With a learned potential, harmonic, on a structure that the potential relaxed and DFT didn't, we obtain for BaReO3Cl3 [Cm] a frequency of the softest zone-centre optic mode with a machine-learning interatomic potential (negative when imaginary) of 25 1/cm, a highest zone-centre mode wavenumber from an ML force field neglecting LO/TO splitting of 975 1/cm, a minimum phonon frequency over cell-doubling q-points with a machine-learned interatomic potential (negative values denote imaginary frequencies) of 8 1/cm, a MLIP minimum phonon frequency ω_min (negative if imaginary, otherwise 0) of 0 1/cm, a maximum phonon frequency (machine-learning potential) of 989 1/cm and a MLIP-predicted mean phonon wavenumber of 274 1/cm.
Calculations on RbAg5Se3 [P4/nbm] with r2SCAN+rVV10 yield a mass per unit volume of 7.15 g cm⁻³, a signed distance to the hull of all other phases (positive above) of 0 meV atom⁻¹, an E_coh per atom of 3.14 eV/atom and an electronic DOS g(EF) of 0.06 per eV per atom.
Calculations on TlBiF6 [P-6m2] with r²SCAN yield a net spin moment of 0.00 Bohr magnetons per atom.
With r2SCAN+rVV10, we obtain for Eu3BiN [Pm-3m] a mass per unit volume of 8.90 g cm⁻³, a signed distance to the hull of all other phases (positive above) of 17 meV atom⁻¹, an E_coh per atom of 4.12 eV/atom and an electronic DOS g(EF) of 0.60 per eV per atom.
Calculations on Na2OsTaO6 [C2/m] with r2SCAN+rVV10 yield a net spin moment of 0.00 Bohr magnetons per atom.
With r²SCAN, we obtain for K2RuO3 [Cmcm] a net spin moment of 0.00 Bohr magnetons per atom.
With r2SCAN+D4, we obtain for S4N2 [P42nm] a ΔHf of 0.43 eV/atom.
With r²SCAN, we obtain for CuAu3 [Pmmn] an incompressibility of 154 GPa.
With r²SCAN, we obtain for CoAlSi [P4/nmm] a calculated bandgap of 0.00 eV.
With HSE06, we obtain for Na4SrSI4 [P4/nmm] a calculated minimum direct band gap of 3.95 eV.
Calculations on Ba2CoO3I [Cmcm] with r2SCAN+U+rVV10 yield a net spin moment of 0.00 Bohr magnetons per atom.
With r²SCAN, we obtain for CeAg3Al6 [P6/mmm] a calculated bandgap of 0.00 eV.
With GGA-PBE, we obtain for RbNdTe2 [R-3m] a volume per atom of 40.2 Å^3/atom. In experiments on it, the volume is 38.70 Å³/atom (diffraction).
Calculations on Zn4MnO5 [P3m1] with r2SCAN+U yield a max. atomic moment of 3.96 Bohr magnetons, a magnetisation μ0M of 0.00 T and an energy by which FM order is favored over the best competing order of -124 meV per magnetic atom.
With r²SCAN, we obtain for LaRhNH [Pmmm] a net spin moment of 0.00 Bohr magnetons per atom.
Calculations on CaNiCo3O8 [R-3m] with r2SCAN+U yield a ΔHf of -1.38 eV/atom.
Calculations on Cs2Ti2Sb2O [C2/m] (j: 0.1, double counting: fixed, kelvin: 600) with PBEsol+DMFT at 600 K with J = 0.1 eV and a fixed double counting, paramagnetic yield a DMFT bandgap Eg in the PM phase of 0.0 eV, a DMFT mass enhancement of 1.6, a γ_DMFT per f.u. of 21.8 mJ/(mol K²), a largest screened local moment along one axis from paramagnetic DMFT of 0.4 Bohr magnetons and a max. local √⟨m_z²⟩ (DMFT) of 1.42 Bohr magnetons.
With r2SCAN+U, we obtain for Fe3Mo2O10 [P-1] a mass per unit volume of 4.24 g cm⁻³ and a signed distance to the hull of all other phases (positive above) of 55 meV atom⁻¹.
With r2SCAN+U, we obtain for Na2Mn3F12 [Cmm2] a ΔHf of -2.77 eV/atom.
With r²SCAN, we obtain for Ta2H [P42] a mass per unit volume of 15.48 g cm⁻³, a signed distance to the hull of all other phases (positive above) of 62 meV atom⁻¹, an E_coh per atom of 6.21 eV/atom and an electronic DOS g(EF) of 0.72 per eV per atom.
Calculations on CeSc2Si2H [I4/mmm] with r²SCAN yield a volume per atom of 18.2 Å^3/atom.
Calculations on RbAgAl2S4 [I-4] with r2SCAN+rVV10 yield a ΔHf of -1.10 eV/atom.
Calculations on V12O29(O2) [Pm] with r2SCAN+U yield a volume per atom of 12.9 Å^3/atom.
With HSE06, we obtain for RbMnCrSe2 [I-4m2] a calculated minimum direct band gap of 1.11 eV.